Calculated properties

With WC, we obtain for BaSrSi4 (P2/m) a density of states within about 0.2 eV of the Fermi energy of 0.241 states/eV per atom. With r2SCAN+D3(BJ), we obtain for triclinic PdO$_{2}$F$_{5}$ (P1) (under uniaxial strain of +2.4% in the [001] direction) a density of states within about 0.2 eV of the Fermi energy of 0.706 states/eV per atom, a total energy per atom referenced to zero strain of 0.622 meV/atom and a uniaxial normal stress (compression negative) of 0.708 GPa. Calculations on orthorhombic VZr$_{3}$ (Cmcm) (in the unit cell of Nb$_{3}$V) with DFT (PBEsol) yield a density of states within about 0.2 eV of the Fermi energy of 1.302 states/eV per atom. Calculations on Mg2TaS3 (P-3m1) with HSE06 hybrid DFT yield a density of states within about 0.2 eV of the Fermi energy of 0.202 states/eV per atom. Calculations on cubic Co$_{3}$Ir (Pm-3m) (in the unit cell of IrPd$_{3}$) with r2SCAN meta-GGA (remark: doubtful) yield a density of states within about 0.2 eV of the Fermi energy of 0.856 states/eV per atom. Calculations on rhombohedral W$_{2}$Ti$_{2}$C$_{3}$ (R3m) with DFT (PBEsol) yield a density of states within about 0.2 eV of the Fermi energy of 0.481 states/eV per atom. With BEEF-vdW, we obtain for monoclinic ordered Sc$_{2}$S$_{0.5}$Te$_{2.5}$ (C2/m) a density of states within about 0.2 eV of the Fermi energy of 0.277 states/eV per atom. Calculations on LaCo2SiN (Cmcm) with r2SCAN meta-GGA yield a density of states within about 0.2 eV of the Fermi energy of 0.994 states/eV per atom. With DFT (PBEsol), we obtain for tetragonal Ag$_{8}$Ni (I4/mmm) a density of states within about 0.2 eV of the Fermi energy of 0.328 states/eV per atom. With r2SCAN-L, we obtain for hexagonal AuAgCa$_{2}$As$_{2}$ (P-6m2) a density of states within about 0.2 eV of the Fermi energy of 0.024 states/eV per atom. With r2SCAN meta-GGA, we obtain for tetragonal BiCuAg (I4/mmm) ([100] axis strained by +2.4%, remaining dimensions unchanged) a density of states within about 0.2 eV of the Fermi energy of 0.431 states/eV per atom, a total energy per atom referenced to zero strain of 3.450 meV/atom and a uniaxial normal stress (compression negative) of 2.352 GPa. Calculations on cubic AlFeCo$_{2}$ (Fm-3m) (+1.6% biaxial strain parallel to (110)) with r2SCAN meta-GGA yield a density of states within about 0.2 eV of the Fermi energy of 0.338 states/eV per atom, an average v$_{F}$ of 5.246 10⁵ m/s, a spin polarization around the Fermi energy of 10.36 %, a largest single-site spin moment (m$_{max}$) of 2.967 μB, an orbital magnetic moment of the most magnetic element of 0.038 μB and a total energy per atom referenced to zero strain of 7.766 meV/atom. Experiment gives CoFe0.5Al0.5 (Pm-3m) an ordered moment of 2.68 μB (film, 10 nm, for Fe, 300 K, XMCD sum rules). With HSE06 hybrid DFT, we obtain for Sb4SSe5 (C2/m) (-2.4% biaxial strain in the (001) plane) a density of states within about 0.2 eV of the Fermi energy of 0.097 states/eV per atom. Calculations on rhombohedral Al$_{5}$Ta (R32) with HSEsol yield a density of states within about 0.2 eV of the Fermi energy of 0.162 states/eV per atom. Calculations on CoPtNi2 (P4/mmm) with DFT-LDA yield a density of states within about 0.2 eV of the Fermi energy of 1.476 states/eV per atom, a spin polarization around the Fermi energy of -65.31 %, a largest single-site spin moment (m$_{max}$) of 1.688 μB, a magneto-crystalline anisotropy energy per atom (positive values indicate an easy axis) of -0.445 meV/atom, a magnetocrystalline anisotropy energy density (positive for an easy axis) of -6.099 MJ/m³ and an orbital magnetic moment of the most magnetic element of 0.082 μB. With r2SCAN meta-GGA, we obtain for Pb4HgS3Se2 (I4mm) a density of states within about 0.2 eV of the Fermi energy of 0.049 states/eV per atom. Calculations on hexagonal V$_{2}$CTe (P6$_{3}$/mmc) with r2SCAN+SOC yield a density of states within about 0.2 eV of the Fermi energy of 0.883 states/eV per atom. With vdW-DF3-opt2, we obtain for Ti5Pd (P4/mmm) a density of states within about 0.2 eV of the Fermi energy of 1.295 states/eV per atom. Calculations on cubic SnPt (Pm-3m) with AM05 yield a density of states within about 0.2 eV of the Fermi energy of 0.510 states/eV per atom, an average v$_{F}$ of 7.673 10⁵ m/s, a Hill-averaged shear modulus G$_{H}$ of 12.61 GPa, a Hill Young's modulus E$_{H}$ of 36.75 GPa, an energy per atom referenced to the P63/mmc structure of 266.1 meV/atom and a Poisson's ratio ν$_{H}$ in the Hill approximation of 0.457. Calculations on La4Al3Cd (C2/m) with rev-vdW-DF2 yield a density of states within about 0.2 eV of the Fermi energy of 0.685 states/eV per atom. With PBEsol+D3, we obtain for As2S2Te (I4/mmm) a density of states within about 0.2 eV of the Fermi energy of 0.318 states/eV per atom. Calculations on tetragonal Co$_{2}$Rh$_{2}$Y$_{4}$BC (I4/mmm) (under uniaxial strain of -1% in the [001] direction) with r2SCAN meta-GGA yield a density of states within about 0.2 eV of the Fermi energy of 0.356 states/eV per atom, a spin polarization around the Fermi energy of -14.05 % and a largest single-site spin moment (m$_{max}$) of 0.982 μB. Calculations on Pd6NiAl2 (Fmmm) with PBEsol+SOC yield a density of states within about 0.2 eV of the Fermi energy of 0.618 states/eV per atom. With WC, we obtain for BaSrIn2 (R3m) a density of states within about 0.2 eV of the Fermi energy of 0.439 states/eV per atom, an average v$_{F}$ of 2.460 10⁵ m/s, a Hill-averaged shear modulus G$_{H}$ of 11.86 GPa, a Hill Young's modulus E$_{H}$ of 30.24 GPa, an elastic constant C$_{11}$ of 41.90 GPa and an elastic constant C$_{12}$ of 23.52 GPa.